Pb₂S (P4/nmm); r2SCAN+rVV10; E_form -0.43 eV per atom
NaBiTc2O6 (R32); SCAN; magnetic moment per atom 0.00 Bohr magnetons per atom
Mn₃GaC (Pm3̄m); r2SCAN meta-GGA; magnetic moment per atom 0.00 Bohr magnetons per atom; vs measured: saturation moment per atom 0.6622 μB (powder, in a saturating field, 4.2 K, high-field magnetisation)
CuCo₂FeO₅ (Cm); r2SCAN+U; E_form -1.18 eV per atom
Na2CoRh4B4 (Fmmm); r2SCAN meta-GGA; maximum atomic magnetic moment μ_max 1.49 μB; magnetization 0.00 T; absolute spin polarisation at the Fermi level 0.00 %
NiCm₂HfAs₂F₄ (P3m1); HSE06 hybrid DFT; calculated smallest direct band-gap energy E_g,dir 0.85 eV; crystal density 10.00 g/cm3; decomposition energy ΔE_d (compound minus competing phases) 44 meV per atom
MgSn3Te4 (Pm-3m); r2SCAN+rVV10; crystal density 6.08 g/cm3; decomposition energy ΔE_d (compound minus competing phases) 35 meV per atom; cohesive energy 3.21 eV per atom; DOS at the Fermi level 0.01 per eV per atom
Sr3Al2O6 (I4/mmm), (001) surface; r2SCAN meta-GGA; VBM depth below vacuum 3.66 eV